Within GGA-PBE, SnAuAg (#139) (remark: doubtful: it includes the strain energy of another functional's geometry) is found to have a ΔE<sub>f</sub> of -0.1 eV per atom.
Al<sub>3</sub>P<sub>2</sub>As (#156) was studied in GFN1-xTB (tight binding), where its volume per atom equals 21 A^3/atom.
Ni<sub>3</sub>CoSi<sub>8</sub> (#221) (biaxially strained by -1.5% in the (111) plane) was studied in GGA-PBE, where its length of lattice vector a equals 5.370 Å, its crystal density equals 4.930 g/cc, its mean distance to the closest neighbouring atom equals 2.311 Å, its shortest Ni–X distance (X in the first shell) equals 2.324 Å, its longest Ni bond length in the first coordination shell equals 2.352 Å and its strain component in the direction normal to (111) equals 0.938 %.
PtPd3Si4 (R3) was studied in MACE-MPA-0 (machine-learned potential) (remark: without LO-TO splitting), where its maximum zone-center phonon frequency (no LO-TO splitting) equals 257 cm⁻¹.
Within GGA-PBE, ZnCdMgO<sub>3</sub> (#44) is found to have a length of lattice vector a of 3.373 Å, a unit-cell parameter b of 3.384 Å, a lattice parameter c of 14.43 Å, a crystal density of 5.045 g/cc, a mean distance to the closest neighbouring atom of 2.040 Å and a shortest O–X distance (X in the first shell) of 1.997 Å.
Ni<sub>3</sub>PtSi<sub>4</sub> (#6) (lattice fixed to that of PtNi<sub>3</sub>Ge<sub>4</sub>) was studied in GGA-PBE, where its mean distance to the closest neighbouring atom equals 2.384 Å.
Pb<sub>2</sub>Zn<sub>3</sub>Ag<sub>3</sub> (#25) (lattice fixed to that of Ag<sub>3</sub>Zn<sub>3</sub>Sn<sub>2</sub>) was studied in r²SCAN, where its mean distance to the closest neighbouring atom equals 2.753 Å and its Pb-site bond length averaged over the 12 nearest neighbours equals 3.102 Å.
Within DFT-LDA, CrWB<sub>8</sub> (#12) is found to have a DOS near E<sub>F</sub> (about ±0.2 eV) of 0.116 states/eV per atom.
Within HSE, Zn<sub>5</sub>S<sub>2</sub>Se<sub>3</sub> (#119) (biaxially strained by +0.5% in the (100) plane) is found to have a computed bandgap of 2.5 eV. In the lab, ZnS0.4Se0.6 (alloy, F-43m) shows a band gap of 2.83 eV (film, optical transmittance).
Within GGA-PBEsol, orthorhombic ZnGeN<sub>2</sub> is found to have a static dielectric constant of 11.
AlGaN<sub>2</sub> (#8) (biaxially strained by +1% in the (100) plane) was studied in GGA-PBEsol, where its energy relative to the unstrained structure equals 2.418 meV atom⁻¹ and its direction-averaged in-plane stress σ<sub>ip</sub> (positive for tension) equals 3.623 GPa.
Cd2LaSbO6 (R-3) was studied in MACE-MPA-0 (machine-learned potential) (remark: without LO-TO splitting), where its maximum zone-center phonon frequency (no LO-TO splitting) equals 650 cm⁻¹.
Within GGA-PBE, RuAl<sub>2</sub>BaO<sub>6</sub> (#11) is found to have a magnetic moment per atom of 0.2 μB/atom.
Within HSE06@PBE, SnGeSi<sub>4</sub>N<sub>8</sub> (#6) is found to have a computed lowest direct bandgap of 4.149 eV.
Within r²SCAN+D3(BJ), In<sub>8</sub>TeS<sub>3</sub>Se<sub>4</sub> (#156) (under uniaxial strain of +2% in the [1-100] direction, other dimensions fixed) is found to have a mean distance to the closest neighbouring atom of 2.633 Å, a shortest Se–X distance (X in the first shell) of 2.647 Å and a longest Se bond length in the first coordination shell of 2.658 Å.
NbZrPbBaO<sub>6</sub> (#129) was studied in MACE-MPA-0 (machine-learned potential), where its volume per atom equals 15 A^3/atom.